{"compound": "GaBa3O5", "space_group": "I4/mcm", "system": "F dopant on an O site (14-fold site), 1 in 20", "method": "GGA-PBEsol", "DOS within ~0.4 eV of EF [states/eV per atom]": 0.938}
{"compound": "YRhPt2", "space_group": "P4/mmm", "system": "neutral Y interstitial, 32-atom cell", "method": "r²SCAN", "maximum host-atom displacement [angstrom]": 0.692}
{"compound": "FeScLa2O6", "space_group": "P-1", "system": "neutral O vacancy defect (site 2 of 3), 30-atom cell", "method": "HSEsol", "remark": "not the ground state", "computed largest spacing between adjacent energy levels near the Fermi level [eV]": 0.982, "computed highest occupied to lowest unoccupied eigenvalue gap [eV]": 0.459, "total magnetic moment per cell [Bohr magnetons]": 13, "largest local spin magnetic moment μ_spin [Bohr magnetons]": 4.121}
{"compound": "indium orthoniobate (InNbO4)", "space_group": "Pnc2", "system": "neutral native Nb interstitial, 24-atom cell, from the pure elements", "method": "SCAN", "remark": "doubtful: it includes the strain energy of another functional's geometry", "ΔEf [eV]": 2.89}
{"compound": "AuV5", "space_group": "Cmmm", "system": "(100)-oriented surface, 4.4 Å film", "method": "HISS", "work function Φ [eV]": 4.47}
{"compound": "Zn8Cd4Be12Te23Br", "space_group": "P3m1", "method": "r²SCAN", "remark": "doubtful: the moment doesn't fit the electron count, so bands are partly filled on this k-mesh", "largest local spin magnetic moment μ_spin [Bohr magnetons]": 0.042}
{"compound": "Sn2InPdBa", "system": "(100) film, about 10 Å thick (on the ordered crystal's own axes)", "method": "r²SCAN", "DOS within ~0.2 eV of EF [states/eV per atom]": 0.551}
{"compound": "Ta3MnRu2", "space_group": "P4/mmm", "method": "MACE-MPA-0 (machine-learned potential)", "compression modulus [GPa]": 211}
{"compound": "Zn11Ca", "space_group": "I41/amd", "system": "neutral Zn vacancy defect (site 1 of 3), 24-atom cell, Ca-rich", "method": "DFT-LDA", "remark": "doubtful: it includes the strain energy of another functional's geometry", "ΔEf [eV]": 1.39}
{"compound": "ordered Ge0.25Si0.75", "space_group": "P3m1", "system": "Sn dopant on a Si site (site 3 of 6), 1 in 24", "method": "r²SCAN", "unit-cell edge length a [angstrom]": 3.892, "lattice constant c [angstrom]": 12.86, "avg. dopant–NN distance (4 neighbors) [angstrom]": 2.525, "relative change in volume per atom [%]": 1.910}
{"compound": "bismuth diselenide (BiSe2)", "space_group": "C2/m", "system": "sheet, 3 layers", "method": "TASK", "ionization energy [eV]": 4.96}
{"compound": "elemental ruthenium (Ru)", "system": "Mn on a lattice site, 1 in 36", "method": "r²SCAN", "unit-cell edge length a [angstrom]": 2.697, "lattice constant c [angstrom]": 4.260, "avg. dopant–NN distance (12 neighbors) [angstrom]": 2.645, "relative change in volume per atom [%]": -0.557}
{"compound": "Sc3Pd12Al", "space_group": "P4/mmm", "system": "neutral B interstitial, 32-atom cell, from the pure elements", "method": "GGA-PBEsol", "ΔEf [eV]": -1.37}
{"compound": "Zn4P2Sb3As3", "space_group": "P1", "method": "PET-OMAD-S (machine-learned potential)", "S-wave velocity of the polycrystalline material [km/s]": 2.142, "Debye temperature ΘD from the average sound velocity [K]": 247.6}
{"compound": "MgCoNi2N", "space_group": "P4/mmm", "system": "neutral Co vacancy, 30-atom cell, from the pure elements", "method": "MACE-MPA-0 (machine-learned potential)", "ΔEf [eV]": 0.27}
{"compound": "GaIr2W", "space_group": "P4/mmm", "system": "(110)-oriented surface, 6.0 Å film", "method": "HSE", "work function Φ [eV]": 4.89}
{"compound": "M'-YTaO4", "space_group": "P2/c", "system": "Pb substituting for Ta, 1 in 4", "method": "GGA-PBEsol", "computed largest spacing between adjacent energy levels near the Fermi level [eV]": 2.676, "computed highest occupied to lowest unoccupied eigenvalue gap [eV]": 0.000, "expt.": "YTaO4 (P2/c): optical gap 5.1 eV (at an unstated temperature, from absorption and luminescence, on a powder)"}
{"compound": "CoRuP2", "space_group": "P21/m", "system": "(001) surface, 5.8 Å film", "method": "GGA-PBEsol", "work function Φ [eV]": 5.23}
{"compound": "TiZrSiGe", "space_group": "Pm", "system": "(010)-oriented surface, 16.6 Å film", "method": "DFT-LDA", "work function Φ [eV]": 3.92}
{"compound": "Ga2In4PdLa", "space_group": "P4/mmm", "system": "neutral interstitial H, 32-atom cell", "method": "HSE", "DOS within ~0.4 eV of EF [states/eV per atom]": 0.239}
{"compound": "ordered PbSe0.75Te0.25", "space_group": "Imm2", "system": "(100)-oriented surface, 15.5 Å film", "method": "rMS-RPBEl", "ionization energy [eV]": 4.17}
{"compound": "Zr3PtCu2Al3", "space_group": "P31m", "system": "neutral Zr vacancy, 27-atom cell", "method": "DFT-LDA", "DOS within ~0.4 eV of EF [states/eV per atom]": 0.665}
{"compound": "Zn2Hg4Se3Te3", "space_group": "Pm", "system": "S dopant on a Se site (site 1 of 3), 1 in 6", "method": "SCAN+rVV10", "remark": "doubtful: it includes the strain energy of another functional's geometry", "energy of substitution [eV]": -0.07}
{"compound": "IrFe7", "space_group": "I4/mmm", "method": "MACE-MPA-0 (machine-learned potential)", "G_VRH [GPa]": 86.50, "VRH-averaged elastic modulus E [GPa]": 226.4, "C11 [GPa]": 335.1, "C12 [GPa]": 83.23, "C13 [GPa]": 166.9, "C33 [GPa]": 271.1}